crystal & symmetry & system & theory & remark & result & experimental value \\
\hline
In2Al2NAs3 & Pm & +1.2% uniaxial strain along [100] & WC & - & mean atomic volume 21.6 Å3/atom & - \\
Li₂CoRhO₄ & No. 12 & -1.5% biaxial (100) strain at constant perpendicular cell length & PBE & - & strain energy per atom 5.440 meV atom⁻¹; average in-plane normal stress (+ tensile, − compressive) -6.372 GPa & - \\
B2 LiHg & - & - & PBE & - & bulk modulus B0 33 GPa & - \\
ordered Sn₀.₅Ge₀.₅O & No. 129 & - & rVV10 & doubtful & lowest zone-center optical phonon frequency (negative if imaginary) -45.30 cm^-1 & - \\
Cr₂V₄O₁₃ & No. 69 & - & r²SCAN & - & highest spin magnetic moment among all atomic sites 2.300 μ_B & - \\
CrF2 & P21/c & +2.4% biaxial strain in the (100) plane & PBE+D3(BJ) & - & net spin moment 1.33 Bohr magnetons per atom & - \\
Sn₃S₄Se₂ & No. 156 & - & HSE06@PBE & - & calculated bandgap 1.46 eV & - \\
TaNb₂AsO₁₀ & No. 6 & -3% axial strain along [010] at fixed cross-section & PBEsol & - & hole effective mass (harmonic mean over directions) 1.769 m₀; strain energy per atom 11.92 meV atom⁻¹; uniaxial stress σ (positive in tension) -9.391 GPa & - \\
LiInOTe & No. 25 & biaxial ε∥ = +0.8%, (001) plane & LDA & - & longest O bond length in the first coordination shell 2.114 Å & - \\
CuS & Fm-3m & - & r²SCAN+D3(BJ) & - & average DOS within approximately ±0.2 eV of the Fermi level 0.503 states/eV per atom; average Fermi velocity 7.847 10⁵ m/s; E − E(P63/mmc) 88.11 meV atom⁻¹ & - \\
Ba2H3NO6 & P-62m & +2% uniaxial strain along [0001] & r²SCAN & - & mean atomic volume 13.3 Å3/atom & unstrained Ba2H3NO6 (P-62m): volume 13.09 Å³/atom (150 K, diffraction) \\
CdHg₂Te₃ & No. 21 & - & MACE-MPA-0 (machine-learned potential) & without LO-TO splitting & highest phonon wavenumber at q = 0 (without LO–TO splitting) 134 cm^-1 & - \\
bcc Mo & - & - & PBEsol & - & average DOS within approximately ±0.2 eV of the Fermi level 0.625 states/eV per atom; average Fermi velocity 7.927 10⁵ m/s & - \\
fluorite-type CoSi2 & Fm-3m & at 15 GPa & GFN1-xTB (tight binding) & - & mean atomic volume 12.7 Å3/atom & CoSi2 (Fm-3m) at ambient pressure: volume 12.87 Å³/atom (diffraction) \\
SnWS₂Se₂ & No. 187 & - & PBE+D3(BJ) & - & ρλ figure of merit for c-axis transport 6539 10⁻¹⁶ Ω m² & - \\
SrAgSBr & No. 129 & - & r²SCAN & - & ρ_calc 4.928 g/cc; average nearest-neighbor distance 2.871 Å; unit-cell edge length a 5.067 Å; length of lattice vector c 8.070 Å; mean bond length between the Br site and its 4 nearest neighbours 3.096 Å & - \\
AuGaAlP₃ & No. 156 & - & PET-OMat-S (machine-learned potential) & - & ΔEf -0.24 eV atom⁻¹ & - \\
ordered Hg₀.₂₅Zn₀.₇₅Se & No. 156 & - & PBE & - & ρ_calc 5.847 g/cc; average nearest-neighbor distance 2.511 Å; unit-cell edge length a 4.133 Å; length of lattice vector c 13.68 Å; mean bond length between the Se site and its 4 nearest neighbours 2.546 Å & - \\
ordered Mg₀.₅Cd₀.₅S₀.₅Se₀.₅ & No. 156 & biaxial ε∥ = +2.4%, (101̄0) plane & vdW-DF-cx & - & mean atomic volume 26.8 Å3/atom & - \\
MoZrCN & No. 123 & - & r²SCAN & - & Debye characteristic temperature from elastic data 687.7 K & - \\
cubic perovskite PbTiO₃ & - & P = 4 GPa & r²SCAN & - & conduction-band effective mass 0.70 m₀ & - \\
CrCS & No. 31 & biaxial ε∥ = +0.8%, (001) plane & SCAN & - & calculated bandgap 0.00 eV & - \\
Hf₅TaN₆ & No. 38 & biaxial ε∥ = -1.6%, (001) plane & PBE & - & average DOS within approximately ±0.4 eV of the Fermi level 0.267 states/eV per atom; average in-plane normal stress (+ tensile, − compressive) -10.29 GPa & - \\
CaRuO₂S & No. 123 & - & MACE-MPA-0 (machine-learned potential) & - & ΔEf -1.33 eV atom⁻¹ & - \\